When TiSnO4(100) surface [I-4m2] (5.7 Å film) is calculated with DFT (LDA), the CBM depth below vacuum is 4.54 eV.

When substitutional Sb on the Ge site (SbGe) in Pt4GeSi [Cmmm] (1 in 4) is calculated with DFT-r2SCAN, the energy of substitution is 0.92 eV.

When B2 FeRh(110) surface (8.5 Å film) is calculated with DFT-PBE, the total magnetic moment per atom is 2.10 Bohr magnetons per atom.

When GaAl2PAs2(11-20) surface [P3m1] (5.9 Å film) is calculated with DFT-PBEsol, the ionization potential (IP) is 5.37 eV.

We ran SevenNet-l3i5 (machine-learned potential) on LiIr [P-6m2] and found that its cell volume per atom is 13.6 Å³ per atom. Measurements on it find a volume of 13.36 Å³/atom (diffraction).

When the neutral Li vacancy (VLi) in LiNO3 [R-3c] (40-atom cell) is calculated with DFT-PBEsol, the mean outward relaxation of the nearest neighbours around the defect is 0.103 Å and the displacement d_max of the most displaced host atom is 0.124 Å.

When an atomically thin sheet of Hf2ZrTiS8 [P2/m] (1 layer) is calculated with r2SCAN+D3(BJ), the formation energy per atom is -1.72 eV/atom.

When Na3AgGe2S6 [P1] is calculated with MACE-MPA-0 (machine-learned potential), the Debye temperature from elastic constants is 222.4 K.

When an atomically thin sheet of SnSSe [C2/m] (1 layer) is calculated with rev-vdW-DF2, the computed minimum direct band gap is 0.899 eV.

We ran DFT-PBE on the neutral N vacancy (VN) in wurtzite AlN (48-atom cell) and found that its total magnetic moment per cell is 1 Bohr magnetons and its maximum atom-resolved spin moment is 0.294 Bohr magnetons.

When a neutral Li interstitial (Li_i) in Na6SbBi [P-6m2] (24-atom cell, from the pure elements) is calculated with PET-OMAD-S (machine-learned potential), the E_f is -0.15 eV.

We ran DFT-PBE on a sheet of ReSTe [P63mc] (1 layer) (remark: doubtful: it includes the strain energy of another functional's geometry) and found that its formation energy per atom is 0.02 eV/atom.

When the (010) surface of GeSi4C [Cm] (3.6 Å film) is calculated with DFT-PBEsol, the CBM depth below vacuum is 4.22 eV.

When an atomically thin sheet of MoS2 is calculated with LAK, the computed bandgap is 1.97 eV.

When the neutral S vacancy (VS) (site 1 of 4) in W3MoS8 [P-6m2] (48-atom cell, from the pure elements) is calculated with r2SCAN+D3(BJ)-ATM, the E_f is 3.52 eV.

We ran HSEsol on substitutional Bi on the S site (BiS) in Li2S [Immm] (under +3.6% of biaxial strain in the (110) plane, 1 in 8) and found that its computed largest energy gap near the Fermi level is 1.622 eV and its computed energy separation between the highest filled and lowest empty states is 0.000 eV.

We ran DFT-PBEsol on beta-MnO2(100) surface (4.5 Å film) (remark: not the ground state) and found that its total magnetic moment per atom is 1.00 Bohr magnetons per atom.

We ran MEAM (force field) on Co5Ni [P2/m] and found that its cell volume per atom is 11.0 Å³ per atom.

We ran PBE+D3(BJ) on a neutral Se-on-S antisite (site 4 of 5) in Mo4S5Se3 [P3m1] (36-atom cell, from the pure elements) and found that its E_f is 0.47 eV.

We ran DFT (LDA) on a neutral Ni vacancy in pyrite-type NiS2 [Pa-3] (24-atom cell) and found that its near-Fermi-level density of states (DOS, window half-width ≈ 0.4 eV) is 0.661 states/eV per atom.

We ran DFT (LDA) on Pt3S2Se4 [C2/m] (remark: doubtful: it includes the strain energy of another functional's geometry) and found that its formation energy per atom is -0.42 eV/atom.

We ran PET-OMat-S (machine-learned potential) on a neutral B interstitial (B_i) in SnGe [P-3m1] (36-atom cell, Ge-rich) and found that its E_f is 1.06 eV.

We ran DFT-PBEsol on InAl5Sb6 [P2] and found that its lattice parameter a is 6.229 Å, its b-axis length is 6.232 Å and its cell parameter along the c axis is 9.819 Å.

We ran HSE06@PBE on Cd2HgS2Se [P3m1] and found that its computed minimum direct band gap is 0.959 eV.

When ZnFe2HfO6 [R3] is calculated with r2SCAN+rVV10, the maximum atom-resolved spin moment is 3.796 Bohr magnetons.

We ran rev-vdW-DF2 on an atomically thin sheet of GeC [Imm2] (1 layer) (remark: doubtful) and found that its cleavage energy is 0.23 J/m^2.

When HfWSn2Si4O16 [P-4m2] is calculated with DFT-PBEsol, the near-Fermi-level density of states (DOS, window half-width ≈ 0.4 eV) is 0.212 states/eV per atom.

We ran PBE+D3 on the (11-20) surface of CdZn2Te3 [P3m1] (8.7 Å film) and found that its CBM depth below vacuum is 3.34 eV.

When Hf2CN [P4/mmm] is calculated with SCAN, the near-Fermi-level density of states (DOS, window half-width ≈ 0.4 eV) is 0.208 states/eV per atom and the enthalpy of mixing ΔH_mix from the Fm-3m end members HfN and HfC is -72.58 meV/atom.

We ran MACE-MPA-0 (machine-learned potential) on an atomically thin sheet of Nb2W2S4Te3Se and found that its formation energy per atom is -0.63 eV/atom.

When CoNi2Sn2S2 [C2/m] is calculated with SevenNet-l3i5 (machine-learned potential), the Voigt–Reuss–Hill shear modulus is 25.35 GPa, the VRH-averaged elastic modulus E is 68.05 GPa, the highest phonon frequency at q = 0 for the cell used in the calculation is 358.3 cm^-1, the enthalpy of mixing ΔH_mix from the R-3m end members Ni3Sn2S2 and Co3Sn2S2 is 8.036 meV/atom, the Poisson's ratio (Hill) is 0.342 and the vL (polycrystal) is 3.915 km/s.

We ran DFT-PBEsol on substitutional Pb on the In site (PbIn) in a sheet of InTe (5.56% Pb) (remark: doubtful) and found that its total magnetic moment per cell is 0.500 Bohr magnetons and its maximum atom-resolved spin moment is 0.044 Bohr magnetons.